Measurements on undoped CuP2 (P21/c) find a band gap of 1.51 eV (optical absorption edge at room temperature). HSE06 hybrid DFT gives a neutral P-on-Cu antisite in copper diphosphide (CuP2) [P2_1/c, #14] (supercell of 24 atoms) a computed largest spacing between adjacent energy levels near the Fermi level of 0.388 eV and a computed E_gap (HOMO-LUMO) of 0.388 eV.
HSE06@PBE gives a neutral Se vacancy (site 1 of 6) in InGaSe2 [P3m1] (36-atom cell) a computed largest spacing between adjacent energy levels near the Fermi level of 0.663 eV and a computed E_gap (HOMO-LUMO) of 0.663 eV.
Experiment gives Si0.5Ge0.5 (alloy, amorphous) an optical gap of 1.45 eV (film, hydrogenated a-Si,Ge:H, about 50 at.% Ge, glow discharge, Tauc plot). DFT-LDA predicts that B on the Si site (site 2 of 6) in Ge1 Si1 [P3m1, #156] (site fraction 1/18) (remark: doubtful) has a computed largest spacing between adjacent energy levels near the Fermi level of 0.242 eV and a computed E_gap (HOMO-LUMO) of 0.000 eV.
In the lab, unstrained LiF (NaCl structure, Fm-3m) shows a band gap of 13.6 eV. HSE06@PBE predicts that lithium fluoride (LiF) [I4/mmm, #139] (at a (001) biaxial strain of +0.5%) has a computed largest spacing between adjacent energy levels near the Fermi level of 10.97 eV and a computed E_gap (HOMO-LUMO) of 10.97 eV.